crystal & space group & case & expt. & theory & remark & result \\
\hline
O5PdS2 & C2/c & +2.4% biaxial strain in the (010) plane, other dimensions held & - & GW (G0W0@PBEsol) & - & computed smallest direct gap 2.616 eV \\
C6H3I3 & P2_12_12_1 & at 3 GPa & - & rVV10 & - & lowest optical phonon at the zone centre (negative if imaginary) 30.73 cm⁻¹ \\
ordered Ta0.5Nb0.5As & Imm2 & -1.2% biaxial strain in the (001) plane & - & PET-OMat-S (machine-learned potential) & - & lowest optical phonon at the zone centre (negative if imaginary) 131.7 cm⁻¹ \\
C2H8FN4O4P & Cc & at 4.5 GPa & - & rVV10 & doubtful: the cell isn't fully relaxed & lowest optical phonon at the zone centre (negative if imaginary) 37.85 cm⁻¹ \\
C15H15N3O2 & P-1 & at 4 GPa & C15H15N3O2 (P-1): a = 8.252, b = 8.511, c = 11.23 Å (single crystal, 120 K, single-crystal X-ray diffraction, on the paper's own axes) & rVV10 & - & lattice constant a 7.844 Å; lattice constant b 7.918 Å; lattice constant c 10.20 Å; density 1.663 g/cm³; mean distance to the nearest neighbour 1.146 Å; shortest distance from H to its first shell of neighbours 1.037 Å \\
Nb-Co-Al compound Nb2Co3Al3 & P4mm & +0.75% uniaxial strain along [110] & - & PET-MAD-S 1.6 (machine-learned potential) & - & energy relative to the unstrained cell 0.685 meV/atom; uniaxial stress, positive in tension 2.099 GPa \\
C6Cl2N2S4 & P2_1/c & - & volume 16.90 Å³/atom (293 K, diffraction) & r2SCAN+D3(BJ) & - & volume 17 Å³ per atom \\
Ca-Ir-Al compound Ca2Ir2Al & Immm & -0.75% uniaxial strain along [001] & - & MACE-MPA-0 (machine-learned potential) & - & energy relative to the unstrained cell 0.406 meV/atom; uniaxial stress, positive in tension -0.844 GPa \\
Br2Cl4K2Mn & I4/mmm & -1.2% uniaxial strain along [001] & - & DFT-LDA & - & largest spin moment on one atom 2.781 μB; magnetocrystalline anisotropy (positive for an easy axis) -0.056 meV/atom; magnetocrystalline anisotropy per volume (positive for an easy axis) -0.345 MJ/m³; orbital moment of the most magnetic element -0.001 μB \\
GeIn2O6Zn & R3 & - & - & r2SCAN meta-GGA & - & volume 11 Å³ per atom \\
gold aluminum gallium oxide Au4AlGa3O8 & P1 & - & - & HSE12 & - & computed smallest direct gap 1.371 eV \\
scandium nickel indium nitride ScNi2InN & P4/mmm & - & - & PBEsol+DMFT & - & largest lasting moment of a d shell in the paramagnet 0.142 μB; largest instantaneous moment of a d shell 1.049 μB; mass enhancement of the quasiparticles 1.420 \\
barium lead titanium oxide BaPbTi2O6 & Pmm2 & - & - & HSE06 hybrid DFT & - & computed band gap 3.3 eV \\
molybdenum iron gallium carbide MoFeGaC & P-3m1 & - & - & PET-OMat-S (machine-learned potential) & - & bulk modulus 167 GPa \\
Ru-Rh compound Ru5Rh3 & Im-3m & - & - & AM05 & - & magnetic moment 0.2 μB per atom \\
C24H15BiF6O8S8 & P-1 & - & - & rVV10 & - & bulk modulus 25 GPa \\